DFT results

| Crystal | Symmetry | System | Method | Remark | Result | measured |
|---|---|---|---|---|---|---|
| InGaO3 | #161 | +3% biaxial (0001) strain at constant perpendicular cell length | AM05 | - | strain energy 26.63 meV atom⁻¹; ⟨σ_∥⟩ (tension positive) 11.77 GPa | - |
| rutile tin dioxide | - | +1.5% [001] uniaxial strain | CHGNet 0.3.0+D3(BJ) (machine-learned potential) | - | strain energy 1.853 meV atom⁻¹; σ (uniaxial, tension positive) 3.293 GPa | - |
| cubic perovskite BaRuO3 | Pm-3m | - | SevenNet-l3i5 (machine-learned potential) | - | volume 13.4 A^3/atom | BaRuO3 (R-3m): volume = 13.78 Å³/atom (diffraction) |
| PbSi2C3 | Imm2 | +2.4% uniaxial strain along [010], other dimensions held | PBE | - | lowest Γ-point phonon frequency excluding acoustic modes (imaginary reported as negative) 153.8 cm^-1 | - |
| BaSrO2 | P4/mmm | at 3 GPa | GW (G0W0 from PBE) | - | theoretical E_g 3.43 eV | - |
| LiGaMo2O8 | #2 | under biaxial strain of -2.4% in the (010) plane | PBEsol | - | strain energy 4.127 meV atom⁻¹; ⟨σ_∥⟩ (tension positive) -2.151 GPa | - |
| InScAl2N4 | P-42m | - | PBE | without LO-TO splitting | highest optical phonon frequency at Γ 651 cm^-1 | - |
| Sn4PbGe3 | #156 | - | SevenNet-l3i5 (machine-learned potential) | without LO-TO splitting | highest optical phonon frequency at Γ 205 cm^-1 | - |
| Li2NiMn3O8 | #166 | under biaxial strain of -1% in the (0001) plane | PBE | not the ground state | volume 9.8 A^3/atom | - |
| ordered SrTi0.5Hf0.5O3 | #123 | - | MACE-MPA-0 (machine-learned potential) | - | volume 13.3 A^3/atom | - |
| Sr2YNbO6 | P4/mmm | - | LDA | - | theoretical E_g^dir 0.197 eV | Sr2YNbO6 (P21/c): band gap = 3.9 eV (powder, diffuse reflectance) |
| Ti2SSe3 | P3m1 | - | PBE+D3(BJ) | - | volume 20.4 A^3/atom | - |
| SnSeTe | - | two-dimensional crystal | r2SCAN | doubtful | electron affinity (EA) 5.59 eV | - |
| Cd2HgS3 | #119 | under biaxial strain of +2% in the (001) plane | HSE06@PBE | doubtful: the k-mesh, or the interpolation on it, may be too coarse | theoretical E_g^dir 1.255 eV | - |
| In4NP2Sb | #115 | - | PBE | - | volume 25.5 A^3/atom | - |
| LiBiPb2O6 | #146 | - | GLLB-SC | - | theoretical E_g^dir 1.946 eV | - |